We ran DFT-r2SCAN on Dy4Pd5Bi4 [P-43m] (remark: 4f moments left out) and found that its net moment is 0.00 μB per atom.
When As1 Be1 Ni1 [#216] is calculated with phonons alone in r²SCAN, at 300 K, the mean free path of electrons at 300 K in r2SCAN is 5.1 nm.
When CuHgSi3As5 [P1] (gap: HSE06, wavelength: 589, thickness: 500) is calculated with r²SCAN with independent particles and HSE06's gap, where absorption reaches 1 per μm, the photon energy at which absorption reaches 1 per μm is 1.31 eV.
We ran DFT-PBE on Al1 Cd1 Sr1 [#74] and found that its volume is 26.0 Å³ per atom.
When Li3Cu [Pm-3m] is calculated with DFT-r2SCAN, the net moment is 0.00 μB per atom.
When Na1 Rb1 S4 Sb2 [#13] is calculated with r²SCAN+rVV10, the net moment is 0.00 μB per atom.
When Cu1 Zr2 (I4/mmm) is measured, the volume is 19.33 Å³/atom (diffraction). We ran DFT-r2SCAN on Cu1 Zr2 [#140] and found that its volume is 19.0 Å³ per atom.
When Al3 B8 W1 [#191] is calculated with time-dependent r²SCAN, the main peak of electron energy loss by TDDFT is 23.5 eV.
We ran DFT-r2SCAN on B1 Fe1 Nb1 [#189] and found that its net moment is 0.12 μB per atom.
When zinc blende CuI is calculated with DD-r²SCANH with spin-orbit coupling, the excess of the least direct gap over the band gap by DD-r2SCANH is 0.00 eV.
We ran an independent-particle absorption spectrum (r²SCAN, shifted to HSE06's gap) on O2 Th1 [#225] and found that its absorption coefficient at 589 nm is 0.00 per μm, its birefringence at 589 nm is 0.000 and its computed height of the onset of absorption above the band gap is 0.23 eV.
We ran DFT-HSE06 on α-TiNI and found that its computed band gap is 0.54 eV.
When O3 Sb2 [#227] is calculated with r²SCAN with independent particles and HSE06's gap, where absorption reaches 1 per μm (remark: by direct transitions alone, 0.17 eV above the indirect gap), the photon energy at which absorption reaches 1 per μm is 4.51 eV.
We ran an independent-particle absorption spectrum (r²SCAN+rVV10, shifted to G0W0's gap) on Cs2 O3 Sn2 [#139] (gap: G0W0, wavelength: 589, thickness: 500) and found that its computed height of the onset of absorption above the band gap is 0.00 eV, its refractive index at 589 nm is 2.06 and its birefringence at 589 nm is 0.009.
Measurements on TlBr (Pm-3m) find a cohesive energy of 111.5 kcal/mol (experimental atomization energy per formula unit). Measurements on TlBr (cubic, Pm-3m) find a density of 7.557 g/cm³ (290.3 K). We ran r²SCAN+rVV10 on TlBr [Cmcm] and found that its density is 7.22 g/cm³, its energy above competing phases is 9 meV/atom and its cohesive energy is 2.86 eV/atom.
In experiments on Cl4 O1 W1 (I4), the density is 3.95 g/cm³ (tetragonal). When Cl4 O1 W1 [#79] is calculated with r²SCAN+D4, the density is 3.97 g/cm³ and the energy above competing phases is -35 meV/atom.
We ran DFT-r2SCAN on LiNbO3-type MgTiO3 [R3c] and found that its electronic permittivity by r2SCAN is 4.69.
When chalcopyrite LiInTe2 is calculated with DFT-r2SCAN, the electronic permittivity is 6.39, the lowest optical vibration at Γ is 46 cm⁻¹, the highest vibration at Γ, with the longitudinal shift is 320 cm⁻¹ and the mean frequency of the polar vibrations is 108 cm⁻¹.
We ran r²SCAN+rVV10 on RbLuS2 [R-3m] and found that its energy of formation is -2.13 eV per atom.
We ran r²SCAN+rVV10 on LuIn5P6S24 [P-4] (no spin) and found that its density is 3.24 g/cm³ and its cohesive energy is 3.71 eV/atom.
When Hg1 Pb1 S4 Zr1 [#82] is calculated with DFT-HSE06, the energy of formation is -0.79 eV per atom.
We ran r²SCAN+rVV10 with independent particles and HSE06's gap, where absorption reaches 1 per μm on alpha-LaS2 [P21/c] (remark: by direct transitions alone, 1.43 eV above the indirect gap) and found that its photon energy at which absorption reaches 1 per μm is 2.70 eV.
We ran r²SCAN, from the Fermi surface on Lu1 Mo6 S8 [#148] and found that its mean plasma frequency is 1.51 eV.
When Br1 Cl1 K1 [#139] is calculated with r²SCAN+rVV10, the volume is 32.3 Å³ per atom.